Simulation summary

InGaAsSb (I2$_{1}$2$_{1}$2$_{1}$) by MS1 → mean atomic volume 28.8 Å3/atom
BaZrAsPO$_{8}$ (Cm) by PBEsol → mean atomic volume 15.4 Å3/atom
KNa$_{2}$Au$_{3}$SbAs (R3m) by HSE06 → mean atomic volume 25.9 Å3/atom
NiAs-type niobium monosulfide, (10-10)-plane biaxial strain: -1.5% by PBEsol → mean atomic volume 14.9 Å3/atom [measured: unstrained NbS (P63/mmc): volume = 15.42 Å³/atom (diffraction)]
Hg$_{4}$Br$_{5}$ClI$_{2}$ (Fmm2) by PET-OMAD-S+D3(BJ) (machine-learned potential) → mean atomic volume 31.3 Å3/atom
ordered Zr$_{0.25}$Ti$_{0.75}$C (Pmmm) by r²SCAN → mean atomic volume 10.9 Å3/atom
BeNa$_{2}$SnS$_{4}$ (I-4) by PET-OMat-S (machine-learned potential) → mean atomic volume 23.1 Å3/atom
ZrPd$_{3}$ (Pm-3m) by EAM (force field) → mean atomic volume 17.1 Å3/atom [measured: ZrPd3 (P63/mmc): volume = 15.74 Å³/atom (diffraction)]
Al4Se4BrClI2 (P1) by r2SCAN+D3(BJ) → mean atomic volume 30.2 Å3/atom
BiAlF$_{6}$ (R-3), at 16 GPa by PBEsol → mean atomic volume 10.9 Å3/atom
CdZn3Se4 (P-43m) by MACE-MPA-0+D3(BJ) (machine-learned potential) → mean atomic volume 24.2 Å3/atom
MoSiSb (I4mm) by r²SCAN → mean atomic volume 17.1 Å3/atom
GaN (P42/mnm), at 12 GPa by PET-MAD-S 1.6 (machine-learned potential) → mean atomic volume 11.2 Å3/atom [measured: GaN (P63mc) at ambient pressure: volume = 11.52 Å³/atom (diffraction)]
Sr$_{2}$Hf$_{2}$ZrO$_{8}$ (C2/m) by HSE06 → mean atomic volume 15.2 Å3/atom
Mg$_{2}$Pb$_{3}$ (R-3m) by PBEsol → mean atomic volume 26.8 Å3/atom
YMoO$_{3}$ (Pnma), uniaxially strained by +2.4% along [001] by HSE06 (remark: not the ground state) → mean atomic volume 12.3 Å3/atom
Zr$_{2}$PdNiZn$_{2}$In$_{2}$ (P-4m2) by vdW-DF-cx → mean atomic volume 17.0 Å3/atom
V2Mo3 (R-3m) by PET-OMat-S (machine-learned potential) → mean atomic volume 14.8 Å3/atom
Na$_{2}$NiSnTe$_{4}$ (I-4) by HISS+SOC → mean atomic volume 30.8 Å3/atom
Ca$_{3}$PbF$_{8}$ (Pm-3m), (001)-plane biaxial strain: -0.8% by PET-OMAD-S (machine-learned potential) → mean atomic volume 14.1 Å3/atom
Mg$_{3}$Hf$_{3}$NiPd$_{5}$ (Cmm2), at 16 GPa by HSE06 → mean atomic volume 15.3 Å3/atom
Hf$_{4}$NiSi (I422) by r²SCAN → mean atomic volume 18.2 Å3/atom
CdIn$_{2}$SiN$_{4}$ (I-42m), at 10 GPa by LDA → mean atomic volume 12.6 Å3/atom
Ba$_{2}$LaTaO$_{6}$ (C2/m), (001)-plane biaxial strain: -2% by PET-OMAD-S (machine-learned potential) → mean atomic volume 15.8 Å3/atom